perovskite KTaO₃, r²SCAN-relaxed geometry
functional: DD-RSH-CAM with spin-orbit coupling
calculated E_gap: 4.4 eV
observed: band gap = 3.5 eV (perovskite, approximate)

B2 ScAg [Pm3̄m]
functional: HSE06+D3
mean atomic volume: 19 Å³ per atom
observed: volume = 19.86 Å³/atom (diffraction)

antifluorite Be₂C
functional: RPBE
unit-cell edge length a: 4.359 Å
observed: a = 4.33 Å (CaF2 type)

wolframite-type InTaO₄
functional: RPBE
heat of formation: -2.2 eV per atom

triclinic CuWO4 [P-1], on the r2SCAN structure
functional: r2SCAN with its own U and V
spin contribution to the Cu magnetic moment: 0.80 μ_B
observed: ordered moment = 0.67 μB (for Cu)

Mn-Sn compound Mn₃Sn [P6₃/mmc]
functional: rVV10
spin contribution to the Mn magnetic moment: 1.88 μ_B
observed: ordered moment = 3 μB (hexagonal, AB-stacked breathing kagome, for Mn, neutron diffraction)

EuAuSb (europium gold antimonide) [P6₃/mmc]
functional: B3LYP
Debye temperature: 172 K

A15 Cr₃Si
functional: DFT-PBEsol
heat of formation: -0.4 eV per atom
observed: formation enthalpy = -30 kcal/mol (298 K)

KAg₂SbS₃ [P1̄], r²SCAN-relaxed geometry
functional: G0W0 and the Bethe-Salpeter equation, for the lowest exciton, which may be dark or indirect
calculated Eg^opt: 2.48 eV

Ba₂YGaTe₅ (barium yttrium gallium telluride) [Cmc2₁], cell and ions relaxed in r2SCAN+rVV10
functional: LC-ωPBE
calculated minimum vertical gap between the valence and conduction bands: 5.22 eV
observed: band gap = 1.08 eV (powder, diffuse reflectance)

ZrGeO₄ [I4₁/a]
functional: r2SCANh
unit-cell edge length a: 4.860 Å
c: 10.561 Å
observed: a = 4.866, c = 10.55 Å (diffraction)

rock salt LaTe
functional: optB88-vdW
unit-cell edge length a: 6.482 Å
observed: a = 6.445 Å (X-ray diffraction)

L21 Pd₂ZrAl
functional: r2SCAN0
unit-cell edge length a: 6.399 Å
observed: a = 6.406 Å (polycrystal, powder XRD)

RbCuZrS₃ (rubidium copper zirconium sulfide) [Cmcm]
functional: r2SCANh
calculated E_gap: 1.5 eV
observed: band gap = 1.44 eV (diffuse reflectance)

rock salt RbCl [Fm3̄m]
functional: PBE0
remark: of the electrons alone, at long wavelengths
refractive index: 1.48
n_max − n_min: 0.000
observed: refractive index = 1.494 (at 589 nm)

Ce2O3 [P-3m1], on the r2SCAN+U structure
functional: G0W0@HSE06
calculated E_gap: 2.6 eV
observed: band gap = 2.4 eV